Calculated properties

With PBE, we obtain for GaAl2Bi3 [Imm2] (remark: doubtful: it includes the strain energy of another functional's geometry) a formation energy of 0.04 eV per atom.
Calculations on Al₂As₃Ga [P3m1] (uniaxial strain ∥ [1-100]: +1.6%) with PBEsol (remark: doubtful) yield a mean electronic relative permittivity of 11.15 and a long-wavelength refractive index (mean over directions) of 3.339.
With rVV10, we obtain for SnGeBi4Se8 [C2/m] (remark: doubtful: the gap is so narrow that the bands may be inverted) an electron effective mass of 0.13 electron masses.
Calculations on CoGa₅In₅La₂ [I-4m2] (+0.5% isotropic strain within the (100) plane) with r²SCAN yield a density of states within about 0.4 eV of the Fermi level of 0.302 states/eV per atom, an energy relative to the unstrained cell of 0.268 meV/atom and a mean in-plane stress, positive in tension of 0.383 GPa.
Calculations on NiAs-type CuSn with PET-OMat-S (machine-learned potential) yield a formation energy of -0.02 eV per atom.
Calculations on Al₂C₄Ta₃Ti₃ [P3m1] (-0.5% isotropic strain within the (10-10) plane) with PBEsol yield a density of states within about 0.4 eV of the Fermi level of 0.302 states/eV per atom, an energy relative to the unstrained cell of 0.790 meV/atom and a mean in-plane stress, positive in tension of -2.201 GPa.
With rev-vdW-DF2, we obtain for Bi₄GeTe₇ [P-3m1] a hole mass (harmonic mean over directions) of 0.079 m_e.
With PBE, we obtain for Cs3Rb3O2Br2 [Fmmm] (+3% biaxial strain in the (001) plane) (remark: doubtful: the gap is so narrow that the bands may be crossed or inverted) a calculated smallest direct gap of 0.103 eV.
Calculations on CaMg2Sb2 [P-3m1] (+2.4% biaxial strain in the (10-10) plane, other dimensions held) with LDA yield an energy relative to the unstrained cell of 10.19 meV/atom and a mean in-plane stress, positive in tension of 2.390 GPa.
With PBE, we obtain for an ultrathin sheet of NbS₆WZr a density of states within about 0.2 eV of the Fermi level of 0.474 states/eV per atom.
Calculations on In₂Mg₂O₅ [P6₃/mmc] (+2% (11-20) biaxial strain, out-of-plane dimension fixed) with r²SCAN yield an energy relative to the unstrained cell of 8.817 meV/atom and a mean in-plane stress, positive in tension of 5.619 GPa.
Calculations on gallium monosulfide [R-3m] with HSE06@PBE yield a calculated smallest direct gap of 2.332 eV. Experimentally, GaS (3-layer polytype, R-3m) has a band gap of 2.55 eV (film, room-temperature photoluminescence).
Calculations on Al₂LaLuO₆ [I-42m] (under uniaxial strain of +3.6% in the [001] direction, other dimensions fixed) with HSE06@PBE yield a calculated band gap of 5.34 eV.
With r²SCAN, we obtain for titanium(IV) oxide(B) [C2/m] (remark: doubtful) a hole mass (harmonic mean over directions) of 3.808 m_e. Experiment gives TiO2 (anatase, I41/amd) a hole mass of 0.8 m_e.
Calculations on Si2CGe [P-4m2] (-2% biaxial strain in the (001) plane) with PBE yield a strain normal to the (001) plane of 1.478 %.
Calculations on Ba₂BiPbS₆ [C2/m] with PBEsol yield a density of states within about 0.2 eV of the Fermi level of 0.560 states/eV per atom.
Calculations on HfPdSiW [Pmmm] with PBE yield a density of states within about 0.2 eV of the Fermi level of 0.553 states/eV per atom, a mean Fermi velocity of 3.319 10⁵ m/s, a shear modulus (Hill average) of 70.92 GPa, a Young's modulus (Hill average) of 188.7 GPa, a Poisson's ratio (Hill average) of 0.330 and a longitudinal speed of sound in a polycrystal of 4.677 km/s.
With LDA, we obtain for Zn2AsBr [P3m1] (-3% biaxial strain in the (11-20) plane) a strain normal to the (11-20) plane of 2.683 %.
With PBEsol+SOC, we obtain for lanthanum monoarsenide [P6₃/mmc] (NiAs-type before relaxation) a calculated band gap of 0.00 eV.
Calculations on CdHgSeTe [Pmm2] with SevenNet-l3i5 (machine-learned potential) yield a volume of 33.5 Å³ per atom.
Calculations on Sb2TaReO8 [I-4] with AM05 yield a density of states within about 0.4 eV of the Fermi level of 0.335 states/eV per atom and a largest spin moment on one atom of 0.000 μB.
With SevenNet-0 (machine-learned potential), we obtain for sinoite (disilicon dinitride oxide) a volume of 12.2 Å³ per atom. Experimentally, Si2N2O (Cmc21) has a volume of 11.76 Å³/atom (diffraction).
With PBEsol, we obtain for an ultrathin sheet of BiSbSe₃ an ionization energy of 5.61 eV.
Calculations on GaInO₃ [R-3] (+2.4% isotropic strain within the (0001) plane) with GLLB-SC yield an electron effective mass of 0.23 electron masses.